| Crystal | Space group | System | experiment | Theory | Volume per atom [Å³/atom] |
|---|---|---|---|---|---|
| TaC | No. 194 | initial structure: wurtzite | TaC (Fm-3m): volume = 11.04 Å³/atom (diffraction) | MACE-MPA-0 (machine-learned potential) | 13.1 |